At the PBE level, TiSi in Cmmm (at 7.5 gigapascals) shows an electronic DOS in a window of about ±0.2 eV centered on the Fermi energy of 0.521 states/eV per atom.

At the PBE level, Sr2RuNbO6 in P4/mmm (biaxially strained by -1.5% in the (001) plane) (remark: doubtful) shows an electronic DOS in a window of about ±0.2 eV centered on the Fermi energy of 0.254 states/eV per atom, a spin polarisation near the Fermi level of -34.77 % and a maximum atom-resolved spin moment of 0.807 μB.

At the optB88-vdW level, In2Ga2SSe3 in P3m1 shows an electron band mass of 0.07 mₑ.

According to HSE03, B3 BeTe has a calculated lowest direct bandgap of 4.282 eV. Experimentally, it has a smallest direct gap of 4.1 eV (zinc blende, 300 K, optical reflection).

At the LDA level, SrBiFeMnO6 in R3 (-4.5% uniaxial strain along [0001], other dimensions held) shows a total magnetic moment per atom of 0.78 μB per atom.

According to PET-OMAD-S+D3(BJ) (machine-learned potential), ordered Sn0.75Ge0.25SSe in P-3m1 has a bulk modulus K of 44 GPa.

At the SevenNet-0 (machine-learned potential) level, SnGe4Si7 in Cm shows a lowest ω_opt(Γ) (< 0 if imaginary) of 66.87 cm-1.

According to PET-OMat-S (machine-learned potential), spinel ZnCr2S4 in Fd-3m (-0.5% [001] uniaxial strain) has a cell volume per atom of 18.0 Å³ per atom. In experiments on unstrained ZnCr2S4 (Fd-3m), the volume is 17.72 Å³/atom (diffraction).

According to PBEsol+SOC, SnSe2 in Fd-3m (remark: doubtful: it includes the strain energy of another functional's geometry) has an enthalpy of formation of -0.35 eV/atom. As measured, SnSe2 (P-3m1) has a formation enthalpy of -121.34 kJ/mol.

According to SevenNet-l3i5 (machine-learned potential), hcp Pd has a lowest ω_opt(Γ) (< 0 if imaginary) of 83.56 cm-1.

According to PBEsol, ordered CdSe0.25Te0.75 in P-4m2 (remark: doubtful) has a cell volume per atom of 32.7 Å³ per atom.

According to PET-OMat-S (machine-learned potential), PdNi3GeSi3 in Pm has a lowest ω_opt(Γ) (< 0 if imaginary) of 119.8 cm-1.

At the PBE level, GaAl2Sb3 in I-4m2 (-0.5% [001] uniaxial strain) shows a hole effective mass (harmonic mean over directions) of 0.128 mₑ, a strain energy per atom of 0.128 meV per atom and a uniaxial stress (tension positive) of -0.271 GPa.

At the WC level, Pd2Si in Pnma shows an electronic DOS in a window of about ±0.4 eV centered on the Fermi energy of 0.196 states/eV per atom.

At the r2SCAN level, PdAs in Cmc21 (on the lattice of NiAs) shows an electronic DOS in a window of about ±0.4 eV centered on the Fermi energy of 0.309 states/eV per atom.

According to r2SCAN, SrPb3 in Pm-3m has an electronic DOS in a window of about ±0.2 eV centered on the Fermi energy of 0.341 states/eV per atom.